Simulation summary

| formula | symmetry | case | functional | remark | result | experimental value |
|---|---|---|---|---|---|---|
| NbSe2I2 | C2/m | - | r²SCAN+rVV10 | - | density 5.54 g/cm³; energy above competing phases -27 meV/atom; cohesive energy 3.69 eV/atom | - |
| triclinic TeSe$_{3}$O | P1, No. 1 | - | AMSET without the carriers' screening of phonons (r²SCAN's bands fitted to HSE06's, with spin-orbit coupling) | - | share of polar phonons in the pure crystal's scattering of electrons at 600 K 79 %; ratio of the best axis's peak power factor with electrons at 600 K by AMSET to the worst axis's at that doping 3.6; peak power factor with electrons at 600 K by AMSET along the best axis 5.7 μW/(cm K²); conductivity with 10¹⁹ electrons per cm³ at 600 K by AMSET 3 S/cm; mobility with 10¹⁹ electrons per cm³ at 600 K by AMSET 2 cm²/(V s) | - |
| triclinic HgSb$_{2}$ | P1, No. 1 | non-spin-polarized | r²SCAN+rVV10 | - | volume 32 Å³ per atom | - |
| monoclinic Ag$_{2}$CdGeSe$_{3}$S | Cm, No. 8 | - | ensemble Monte Carlo (on r²SCAN's valleys corrected by HSE06) | with imaginary phonons left out | mean velocity of electrons over their first 50 nm at 100 kV/cm 3.65 10⁷ cm/s; drift velocity of electrons at 100 kV/cm 0.70 10⁷ cm/s | - |
| tetragonal LaNi$_{2}$GeSb | P4/nmm, No. 129 | - | r²SCAN+rVV10 | - | volume 18 Å³ per atom | - |
| (0 0 1)-oriented tetragonal TiWZn surface | P4/nmm, No. 129 | - | r2SCAN | - | work function 4.4 eV | - |
| monoclinic Y$_{2}$MoO$_{6}$ | - | - | HSE06 | - | electronic permittivity 4.06; lowest optical vibration at Γ 91 cm⁻¹; highest vibration at Γ, with the longitudinal shift 912 cm⁻¹ | - |
| perovskite SrBiO$_{3}$ | - | - | the Bethe-Salpeter equation (on r²SCAN's bands, from G0W0's gap) | - | calculated photon energy of the first bright exciton (counted from G0W0's gap) 1.92 eV | - |
| trigonal BaMg$_{5}$As$_{4}$ | P$\bar{3}$m1, No. 164 | - | r²SCAN+rVV10 | - | density 3.90 g/cm³; energy above competing phases 20 meV/atom; cohesive energy 3.30 eV/atom | - |
| orthorhombic Mg$_{3}$Cr$_{2}$O$_{7}$ | Cmc2$_{1}$, No. 36 | temperature: 300 | HSE06 | without scattering by spins | lattice thermal conductivity in its best direction at 300 K by the Boltzmann equation in HSE06 4.87 W/(m K); mean lattice thermal conductivity with one isotope of each element at 300 K by the Boltzmann equation in HSE06 4.52 W/(m K); lattice thermal conductivity along a at 300 K by the Boltzmann equation in HSE06 3.87 W/(m K); lattice thermal conductivity along b at 300 K by the Boltzmann equation in HSE06 4.87 W/(m K); lattice thermal conductivity along c at 300 K by the Boltzmann equation in HSE06 4.76 W/(m K) | - |
| monoclinic Zn$_{2}$Ge$_{2}$AsP$_{3}$ | C2, No. 5 | temperature: 300, mass of: As, mass: 31.0 | Boltzmann equation in r²SCAN, with As's mass set to 31 | - | mean lattice thermal conductivity at 300 K by the Boltzmann equation in r2SCAN, with one element's mass changed 37.14 W/(m K); lattice thermal conductivity in its best direction at 300 K by the Boltzmann equation in r2SCAN, with one element's mass changed 39.07 W/(m K); lattice thermal conductivity in its worst direction at 300 K by the Boltzmann equation in r2SCAN, with one element's mass changed 34.58 W/(m K); ratio of the best direction's lattice thermal conductivity to the worst's at 300 K by the Boltzmann equation in r2SCAN, with one element's mass changed 1.13; mean lattice thermal conductivity with one isotope of each element at 300 K by the Boltzmann equation in r2SCAN, with one element's mass changed 40.28 W/(m K); mean width of the phonons, as a share of their frequency, at 300 K by the Boltzmann equation in r2SCAN, with one element's mass changed 0.70 % | - |
| tetragonal Zr$_{4}$CuP | P4/mcc, No. 124 | - | PBEsol | - | formation energy -0.6 eV per atom | - |
| monoclinic Lu2O3 | C2/m | - | r2SCAN | - | bulk modulus 171 GPa | Lu2O3 (Ia-3): bulk modulus = 144 GPa (powder, equation of state) |
| tetragonal Sr$_{3}$CaO$_{4}$ | I4/mmm, No. 139 | - | r2SCAN | - | volume 16 Å³ per atom | - |
| ScInTe2 | R-3m | - | Boltzmann equation in r²SCAN | - | share of the lattice thermal conductivity that is tunnelling between modes at 300 K by the Boltzmann equation in r2SCAN 10.20 %; mean width of the phonons, as a share of their frequency, at 300 K by the Boltzmann equation in r2SCAN 5.43 % | - |
| tetragonal CaTbPt$_{6}$ | P4/mmm, No. 123 | - | phonons alone in r²SCAN, at 300 K | - | mean free path of electrons at 300 K in r2SCAN 6.8 nm | - |